Computed values

At the GFN1-xTB (tight binding) level, Mo4S7Te in No. 156 (remark: doubtful: it relaxed to a cell whose proportions differ from the given one's by over 8%) shows a cell volume per atom of 18.0 Å³/atom.
At the rev-vdW-DF2 level, HgPb2S2Br2 in No. 12 shows a formation energy of -0.71 eV per atom.
At the DFT (PBEsol) level, Rb2SI4 in No. 139 (fixed Rb2SBr4 cell) shows an orientationally averaged effective hole mass (harmonic average) of 0.500 m_0.
According to MS-PBEl, MnFe2 in Cmcm (remark: doubtful: it includes the strain energy of another functional's geometry) has a formation energy of 0.26 eV per atom.
According to DFT (r2SCAN), Sn4CuZnZrHf in No. 25 has a crystallographic density D_x of 8.964 g/cm3, a mean nearest-neighbour (NN) spacing of 2.830 Å, a lattice parameter along the a axis of 4.129 Å, a b-axis length of 4.136 Å, a length of lattice vector c of 9.474 Å and an avg. NN distance at the Zn site (12 neighbors) of 2.938 Å.
According to DFT (PBEsol), LaSmRh4Si4 in Cmmm (-1% biaxial strain in the (010) plane) has a lattice parameter along the a axis of 5.701 Å, a b-axis length of 10.25 Å, a length of lattice vector c of 5.701 Å, a crystallographic density D_x of 8.106 g/cm3, a mean nearest-neighbour (NN) spacing of 2.530 Å and a smallest first-neighbour distance of rhodium of 2.380 Å.
According to GAM, In4Al2Sb3As3 in P-4m2 has an elastic stiffness coefficient c44 of 31.10 GPa, a VRH Poisson's ratio of 0.238, a Vickers hardness H_V from an empirical formula of 3.752 GPa, an isotropic aggregate V_P of 3.899 km s⁻¹, a S-wave velocity of the polycrystalline material of 2.285 km s⁻¹ and a Debye temperature from elastic wave velocities of 237.4 K.
According to DFT (PBEsol), SnCu3 in No. 194 ((11-20) biaxial strain, ε = -1.2%) has a cell volume per atom of 13.8 Å³/atom. Experimentally, unstrained SnCu3 (Cmcm) has a volume of 14.29 Å³/atom (293 K, diffraction).
At the DFT (PBEsol) level, Ni5Pd3 in No. 65 shows a mean density of states in a window of roughly ±0.2 eV centred on E_F of 1.628 states/eV per atom, a spin polarization P close to the Fermi level of -77.79 % and a highest spin magnetic moment among all atomic sites of 0.765 μB.
At the DFT (PBEsol) level, GaY6ScN8 in No. 156 shows an absorption edge at α = 10 μm⁻¹ of 2.265 eV, a power reflection coefficient at 589 nm of 26.16 %, a RI at 589 nm of 3.041, a k at 589 nm of 0.381, a RI at 193 nm of 2.306 and a k at 193 nm of 1.446.
At the hybrid DFT (HSE06) level, W3Si4 in No. 139 shows a formation energy of -0.31 eV per atom.
At the ωB97X level, OsO4 (osmium tetroxide) in No. 121 (external pressure of 1 GPa) shows a theoretical bandgap energy of 9.39 eV.